DFT results

Within r²SCAN, RaEu2PdO5 [P4/mbm] is found to have a net magnetic moment of 1.3 μB per atom. Within r²SCAN, Ag2MgAsS4 [No. 82] is found to have a net magnetic moment of 0.1 μB per atom. Within r2SCAN+rVV10, CeAmPo6 [Amm2] is found to have a net magnetic moment of 0.9 μB per atom. Na2AgCeCl8 [No. 2] was studied in r2SCAN+rVV10, where its net magnetic moment equals 0.0 μB per atom. Within r²SCAN, EuYbSn [No. 194] is found to have a net magnetic moment of 2.3 μB per atom. When MnNi6Al (alloy, Pm-3m) is measured, the saturation moment per atom is 0.4662 μB (vibrating sample magnetometer down to 4.2 K). Within r²SCAN, MnNi6Al [No. 123] is found to have a net magnetic moment of 0.8 μB per atom. Within r²SCAN, Ce(IO3)3 [No. 14] is found to have a net magnetic moment of 0.1 μB per atom. Zr2V2FeCo [No. 38] was studied in r²SCAN, where its net magnetic moment equals 0.0 μB per atom. Within r2SCAN+rVV10, Y6FeI10 [P-1] is found to have a net magnetic moment of 0.1 μB per atom. AgMn(SO4)2 [No. 12] was studied in r2SCAN+U, where its net magnetic moment equals 0.0 μB per atom. InCr5Se8 [No. 216] was studied in r²SCAN, where its net magnetic moment equals 1.2 μB per atom. KPdNpSe3 [No. 63] was studied in r2SCAN+rVV10, where its net magnetic moment equals 0.0 μB per atom. Within r²SCAN, Ta6FeAl [No. 200] is found to have a net magnetic moment of 0.0 μB per atom. FeCoPt [No. 44] was studied in r²SCAN, where its net magnetic moment equals 1.8 μB per atom. Within r²SCAN, Mn4AuSiC2 [No. 187] is found to have a net magnetic moment of 0.0 μB per atom. Within r²SCAN, V5CrAl2 [No. 139] is found to have a net magnetic moment of 0.0 μB per atom. CuSbTeO6 [No. 163] was studied in r²SCAN, where its net magnetic moment equals 0.0 μB per atom. V4Si4O13 [No. 2] was studied in r2SCAN+U, where its net magnetic moment equals 0.0 μB per atom. Ca3GdSb3 [No. 9] was studied in r2SCAN+rVV10, where its net magnetic moment equals 0.0 μB per atom. Within r²SCAN, ScCoGa [No. 189] is found to have a net magnetic moment of 0.0 μB per atom. Y3MnGa3 [No. 12] was studied in r²SCAN, where its net magnetic moment equals 0.4 μB per atom. LiPtI4 [No. 14] was studied in r2SCAN+rVV10, where its net magnetic moment equals 0.0 μB per atom. Rb2MoBrCl6 [No. 1] was studied in r2SCAN+U+rVV10, where its net magnetic moment equals 0.1 μB per atom. Cu2HgMnSe4 [No. 121] was studied in r²SCAN, where its net magnetic moment equals 0.4 μB per atom.